Simulation summary

| Formula | Space group | System | Method | Remark | Result | measured |
|---|---|---|---|---|---|---|
| Ni1 Rh1 Si4 | R-3m | - | OFR2 | - | density of states within about 0.2 eV of the Fermi energy 0.183 states/eV per atom | - |
| La5Co2Te | Fmmm | Ni substituting for Co, 1 in 8 | r2SCAN | doubtful: it includes the strain energy of another functional's geometry | ΔE_sub -1.02 eV | - |
| plutonium trichloride (PuCl3) | P63/m | - | LDA+U+SOC | - | largest local spin magnetic moment μ_spin 4.543 Bohr magnetons; maximum on-site orbital magnetic moment (absolute value) 3.615 Bohr magnetons | - |
| CuBiTe3 | Cmc21 | - | HSE06 | - | formation energy per atom -0.17 eV atom⁻¹ | - |
| Ag2 Ge1 S3 | P21/c | - | MACE-MPA-0 (machine-learned potential) | - | bulk elastic modulus 24 GPa | - |
| In2 Pd8 Zn1 | - | (110)-oriented film, with a thickness of about 12 Å, orientation given in the ordered crystal's own axes | HSE06 | - | density of states within about 0.2 eV of the Fermi energy 0.276 states/eV per atom | - |
| Pb6S5 | C2/m | - | N12 | doubtful: it includes the strain energy of another functional's geometry | formation energy per atom -0.30 eV atom⁻¹ | - |
| wurtz-stannite MgCu2SiS4 | - | Cd_Cu defect, sublattice concentration 1/8 | PBEsol | doubtful: this method may have relaxed the cell to another structure than the given one | calculated maximum bandgap in the neighbourhood of the Fermi energy 1.472 eV | undoped MgCu2SiS4 (Pmn21): band gap 3.2 eV (powder, UV/Vis/NIR diffuse reflectance) |
| MoSi2-type Au2Al | - | Mg_Al defect, sublattice concentration 1/9 | PBEsol | - | ΔE_sub -0.39 eV | - |
| Ga4 Mn2 Sc1 | I4/mmm | - | r2SCAN | - | density of states within about 0.2 eV of the Fermi energy 0.557 states/eV per atom; electron spin polarization in an energy window around EF -16.45 %; largest local spin magnetic moment μ_spin 3.323 Bohr magnetons | - |
| As1 Cr6 Ga1 | Pm-3 | Hg_Ga defect, sublattice concentration 1/4 | PBEsol+DMFT | - | maximum dynamically screened moment of a d shell in the paramagnetic state 0.227 Bohr magnetons; largest instantaneous d-shell magnetic moment 2.010 Bohr magnetons | - |
| Ni3Cu2 | R-3m | (10-11) surface, 6.4 Å film | r2SCAN | - | density of states within about 0.2 eV of the Fermi energy 0.773 states/eV per atom; electron spin polarization in an energy window around EF -60.67 %; largest local spin magnetic moment μ_spin 0.921 Bohr magnetons | - |
| magnesium boron nitride (Mg3BN3) | P4/mmm | (110) surface plane, t_film = 6.5 Å | HSE12s | - | electron affinity (EA) 2.83 eV | - |
| Ba2TaN3 | C2/c | - | MACE-MPA-0 (machine-learned potential) | - | average volume per atom 20.6 Å³/atom | - |
| SbSe2 | R-3m | sheet, 1 layer | r2SCAN-L | doubtful: it includes the strain energy of another functional's geometry | formation energy per atom -0.13 eV atom⁻¹ | - |
| Bi2Se2ClI | P3m1 | S substituting for I, 1 in 4 | HSE06+D3(BJ) | - | calculated maximum bandgap in the neighbourhood of the Fermi energy 1.059 eV; calculated energy gap between occupied and unoccupied states 0.116 eV; total spin moment ms of the cell 1 Bohr magnetons; largest local spin magnetic moment μ_spin 0.330 Bohr magnetons | - |
| NbRh4Al5 | P4/mmm | - | HISS | - | density of states within about 0.2 eV of the Fermi energy 0.220 states/eV per atom | - |
| silver metaborate (AgBO2) | C2/c | (001) surface plane, t_film = 11.4 Å | HSE03 | - | ionization potential (IP) 7.20 eV | - |
| Al1 Ga7 N5 P3 | P3m1 | O_N defect (site 5 of 5), sublattice concentration 1/15 | r2SCAN | - | lattice constant a 3.438 Å; lattice parameter c 22.50 Å; doped-site bond distance d_avg, averaged over the 4 nearest neighbours 2.108 Å; atomic volume change ΔΩ/Ω0 0.980 % | - |
| silica (SiO2) | I-42d | Pt_Si defect, sublattice concentration 1/16 | revTPSS | - | total spin moment ms of the cell 2 Bohr magnetons; largest local spin magnetic moment μ_spin 0.963 Bohr magnetons | - |
| Zr2Si | I4/mmm | (100) surface, 3.9 Å film | SG4 | doubtful: it includes the strain energy of another functional's geometry | surface energy 2.04 J m⁻² | - |
| Bi1 Te2 Y3 | C2/m | - | r2SCAN | - | formation energy per atom -1.43 eV atom⁻¹ | - |
| Bi2 Mn1 S4 | P-1 | Sb_Mn defect (site 2 of 2), sublattice concentration 1/4 | r2SCAN | not the ground state | ΔE_sub 2.79 eV | - |
| B4 Ta1 W2 | Immm | - | SevenNet-l3i5 (machine-learned potential) | - | formation energy per atom -0.50 eV atom⁻¹ | - |
| Cd4 S1 Se1 Te2 | Cm | - | evGW@r2SCAN | - | calculated VBM–CBM gap 1.44 eV | - |
| La1 Mg4 Y1 | F-43m | Ag_Mg defect, sublattice concentration 1/32 | HSE06 | - | density of states within about 0.4 eV of the Fermi energy 0.787 states/eV per atom | - |
| D022 TiAl3 | I4/mmm | Mg substituting for Ti, 20% Mg | WC | - | density of states within about 0.4 eV of the Fermi energy 0.403 states/eV per atom | - |
| Al6 As1 Sb5 | Cm | V_Al^× defect (site 1 of 6), 48-atom cell, chemical potentials of the pure elements | OFR2 | doubtful: it includes the strain energy of another functional's geometry | ΔEf 2.80 eV | - |
| Ba6 Pt1 S5 | C2/m | - | r2SCAN+rVV10 | - | average volume per atom 32.5 Å³/atom | - |
| Be3 Ge1 Li6 Si2 | Imm2 | - | SevenNet-l3i5 (machine-learned potential) | - | average volume per atom 12.1 Å³/atom | - |
| Ta2Rh3 | Fdd2 | (010) surface, 6.6 Å film | r2SCAN | - | work function φ 4.49 eV | - |
| (001)-oriented Mo1 V3 W3 surface | P-1 | t_film = 12.1 Å | r2SCAN+SOC | - | density of states within about 0.2 eV of the Fermi energy 0.768 states/eV per atom | - |